DFT results

Calculations on YAlCO (space group P63mc) with ωB97X yield a calculated lowest direct band-gap energy E_dir of 7.957 eV and a median photon energy of the optical transitions of 12.53 eV.

With DFT (PBEsol), we obtain for TaCrIr6 (space group P4/mmm) an average DOS within approximately ±0.2 eV of the Fermi level of 0.653 states/eV per atom, a near-E_F spin polarization of 38.26 % and a largest local spin magnetic moment μ_spin of 1.607 μB.

With hybrid DFT (HSE06), we obtain for KUCuS3 (space group Cmcm) (remark: doubtful) a calculated E_gap of 2.17 eV.

With PET-OMat-S (machine-learned potential), we obtain for Zr7Mo (space group I4/mmm) an average volume per atom of 21.8 Å3/atom.

With PET-OMAD-S (machine-learned potential), we obtain for MgScAl6 (space group P4/mmm) (-0.5% biaxial strain in the (001) plane) a strain energy per atom of 0.375 meV per atom and an average of the two in-plane principal stresses (tension taken as positive) of -0.706 GPa.

With DFT (r2SCAN), we obtain for ordered Ba0.5Sr0.5Cl2 (space group P4/mmm) ((110) in-plane biaxial strain of +2.4%) a calculated E_gap of 5.45 eV.

Calculations on TiSn2Pt2Se10 (space group P3m1) ([1-100] axis strained uniaxially by +1.2%) with r2SCAN+rVV10 yield an average transverse strain of -0.455 %.

With HISS, we obtain for LaMgGa (space group P6_3/mmc) a calculated E_gap of 0.00 eV.

With PBEsol+SOC, we obtain for Re3Fe (space group P6_3/mmc) an average DOS within approximately ±0.2 eV of the Fermi level of 1.010 states/eV per atom and a largest magnitude of the atomic orbital moment μ_L of 0.069 μB.

Calculations on niobium(II) sulfide (NbS) (space group P4/nmm) with vdW-DF3-opt2 yield an average volume per atom of 15.7 Å3/atom. In experiments on NbS (P-6m2), the volume is 15.55 Å³/atom (diffraction).

Calculations on thiourea (CH4N2S) (space group Pnma) (at 3 GPa) with r2SCAN+D3(BJ) yield an a of 6.781 Å, a unit-cell parameter b of 8.034 Å, a c-axis lattice parameter of 5.265 Å, a crystallographic density D_x of 1.763 g cm⁻³, a ⟨d_NN⟩ of 1.140 Å and a distance from nitrogen to the closest atom in its first coordination shell of 1.012 Å. In experiments on CH4N2S (Pnma), a = 7.657, b = 8.588, c = 5.485 Å (diffraction, on the paper's own axes).

Calculations on ε-Ti2N (space group P42/mnm) (+4.5% shear strain between [110] and [001]) with DFT (r2SCAN) yield a ⟨d_NN⟩ of 2.054 Å, a distance from nitrogen to the closest atom in its first coordination shell of 2.036 Å and a maximum distance from N to its first-shell neighbors of 2.108 Å.